Formula & Space group & Theory & Atomic volume [Å3/atom] & observed \\
\hline
hexagonal GaS & - & r2SCAN-L & 22.9 & volume 21.57 Å³/atom (diffraction) \\
Nb$_{2}$SnO$_{6}$ & C2/c, no. 15 & DFT-HSE06 & 13.0 & volume 12.87 Å³/atom (diffraction) \\
Al$_{20}$V$_{2}$La & Fd$\bar{3}$m, no. 227 & optB86b-vdW & 16.8 & volume 16.99 Å³/atom (293 K, diffraction) \\
YCrO4 & I41/amd & vdW-DF-cx & 13.2 & volume 13.17 Å³/atom (diffraction) \\
Al$_{2}$Y & Fd$\bar{3}$m, no. 227 & PET-OMATPES (a learned potential that was trained on r2SCAN), at its own relaxed structure and not DFT's & 20.2 & - \\
LiSrBO3 & P21/c & DFT (LDA) & 11.0 & volume 11.64 Å³/atom (diffraction) \\
L12 Pt$_{3}$Tm & - & AM05 & 16.3 & volume 16.48 Å³/atom (diffraction) \\
PdCs$_{2}$Se$_{8}$ & I4$_{1}$/acd, no. 142 & r2SCANh & 34.5 & - \\